Experiment gives AuCsI3 (I4/mmm) a band gap of 1.31 eV. At the HSE level, mixed-valence perovskite AuCsI3 (at the r2SCAN+rVV10 geometry) shows a calculated Eg of 0.77 eV.
At the SCAN level, spinel Cr2HgSe4 shows a formation energy of -0.67 eV atom⁻¹.
At the MS2 level, perovskite KCoF3 (space group Pm-3m) shows a calculated Eg (direct) of 2.34 eV.
According to LAK, A15 SnV3 has a spin moment at the V site of 1.70 Bohr magnetons.
According to HSE06+D3, hübnerite (WMnO4) (remark: D3 may have made this false; near a switch in D3) has a C33 of 282 GPa, a C44 of 68.9 GPa and a C66 of 37.1 GPa.
In the lab, PbCsCl3 (Pm-3m) shows a shear modulus of 5.67 GPa (cubic perovskite, single crystal, 323 K, isotropic Hill average from single-crystal elastic constants, ultrasonic pulse) and a Poisson's ratio of 0.373 (cubic perovskite, 323 K, Hill average of single-crystal constants, pulse ultrasonic elastic constants). At the BLYP level, α-PbCsCl3 shows a G (polycrystalline average) of 8.52 GPa, a polycrystalline Young's modulus E of 22.3 GPa, an effective isotropic Poisson ratio of 0.306, a C11 of 41.7 GPa, a C12 of 7.8 GPa and a C13 of 7.8 GPa.
According to revPBE, tetragonal spinel NbZnLiO4 (space group P4_322) has a calculated Eg of 2.91 eV.
Experimentally, Zn2Ca (Imma) has a = 4.591, b = 7.337, c = 7.667 Å (on the paper's own axes). According to r2SCAN+D4, orthorhombic Zn2Ca (space group Imma) has a lattice parameter along the a axis of 4.523 Å, a cell length b of 7.302 Å and a length of lattice vector c of 7.408 Å.
At the rev-vdW-DF2 level, V2GeC (space group P63/mmc) (remark: without LO-TO splitting) shows a highest Γ-point phonon frequency of 680 1/cm.
In the lab, BaO (Fm-3m) shows a band gap of 3.8 eV. At the r2SCAN with independent particles and HSE06's gap, where absorption reaches 1 per μm level, rock-salt BaO (geometry optimized with r2SCAN) shows a calculated optical energy gap of 3.56 eV.
According to r²SCAN, melonite (NiTe2) has a cohesive energy E_coh of 3.29 eV atom⁻¹.
According to PBE0, CaC2-type KO2 (remark: in its own antiferromagnetic order) has a net magnetization of 0.00 μB per atom.
At the SCAN level, Al2CuO4 spinel (remark: in its own antiferromagnetic order) shows a net magnetization of 0.00 μB per atom.
In experiments on Sn2ZnNa2S6 (Fdd2), the band gap is 2.71 eV (orthorhombic). According to PBEsol with ACBN0's U's, orthorhombic Sn2ZnNa2S6 (space group Fdd2) (at the r2SCAN+rVV10 geometry) has a calculated Eg of 2.69 eV.
Measurements on BiPS4 (Ibca) find a = 10.601, b = 11.112, c = 19.661 Å (diffraction, on the paper's own axes). According to BEEF-vdW, orthorhombic BiPS4 (space group Ibca) has a lattice parameter along the a axis of 11.476 Å, a cell length b of 10.809 Å and a length of lattice vector c of 20.208 Å.
At the DD-RSH-CAM with spin-orbit coupling level, monoclinic SnCdNa2S4 (space group C2) (at the r2SCAN+rVV10 geometry) shows a calculated Eg of 3.92 eV.